{"formula": "AlInNSb", "sg": "P2_1/m", "xc": "PET-OMat-S (machine-learned potential)", "min. optical phonon freq. at Γ (imag. as negative) [cm^-1]": 50.22}
{"formula": "MoSr3O6", "sg": "C2/m", "xc": "r2SCAN meta-GGA", "heat of formation [eV/atom]": -2.88}
{"formula": "In2CoFe4", "sg": "R-3m", "case": "-0.75% uniaxial deformation along [0001]", "xc": "DFT (PBEsol)", "volume [Å3/atom]": 13.3}
{"formula": "Sc2S2Se", "sg": "Immm", "xc": "PBE0", "volume [Å3/atom]": 22.8}
{"formula": "TiMnCo4", "sg": "F-43m", "case": "+3% biaxial strain in the (001) plane, other dimensions held", "xc": "DFT (PBEsol)", "strain energy [meV/atom]": 24.37, "⟨σ_∥⟩ (tension positive) [GPa]": 10.74}
{"formula": "Cd3PCl3", "sg": "Pm", "xc": "r2SCAN meta-GGA", "volume [Å3/atom]": 30.1, "experimental value": "Cd3PCl3 (P-3m1): volume = 25.71 Å³/atom (diffraction)"}
{"formula": "AlAsO4", "sg": "C222_1", "case": "under biaxial strain of -3% in the (001) plane", "xc": "r2SCAN meta-GGA", "directional harmonic mean hole mass ⟨1/m_h*⟩⁻¹ [m₀]": 2.535, "strain energy [meV/atom]": 4.755, "⟨σ_∥⟩ (tension positive) [GPa]": -1.391}
{"formula": "Ga2PtLa", "sg": "Cmmm", "xc": "PET-OMat-S (machine-learned potential)", "heat of formation [eV/atom]": -0.85}
{"formula": "RuCr3Mo2Mn2", "sg": "Pmmm", "case": "at p = 9 GPa", "xc": "DFT-LDA", "magnetization M [μB/atom]": 0.30}
{"formula": "CrZrAs", "sg": "Pnma", "case": "at the lattice parameters of ZrCrP", "xc": "DFT (PBEsol)", "magnetization M [μB/atom]": 0.00}
{"formula": "MnIr", "sg": "P4/mmm", "case": "sheared by +3.6% between the [110] and [001] axes", "xc": "HSE06 hybrid DFT", "calculated bandgap energy [eV]": 0.00}
{"formula": "Ta3SBr7", "sg": "Cm", "xc": "r2SCAN+D3(BJ)", "cell parameter a [Å]": 12.28, "b [Å]": 7.087, "lattice parameter c [Å]": 8.785, "calculated density [g cm⁻³]": 6.833, "average nearest-neighbor distance [Å]": 2.554, "cell angle beta (conventional cell) [degrees]": 133.9}